rev-vdW-DF2 predicts that ferric selenite (Fe2(SeO3)3) [P6_3/m, #176] has an a-axis lattice constant of 7.872 angstrom and a cell length c of 7.383 angstrom. In the lab, Fe2(SeO3)3 (P63/m) shows a = 7.872, c = 7.326 Å (single crystal, single-crystal X-ray diffraction). optB86b-vdW predicts that kagome-staircase nickel orthovanadate has a theoretical bandgap energy of 0.9 eV. In experiments on it, the band gap is 2.35 eV (Kagome staircase, commensurate antiferromagnetic state, single crystal, 1.6 K, optical absorption). BLYP predicts that ZnNd2BaO5 [I4/mcm, #140] has a cell volume per atom of 16 A^3/atom. In the lab, ZnNd2BaO5 (I4/mcm) shows a volume of 14.72 Å³/atom (diffraction). LDA gives Ti5Si3 [P63/mcm] a B0 of 157 GPa. In experiments on it, the bulk modulus is 140 GPa (single crystal, Hill average of elastic constants measured by resonance).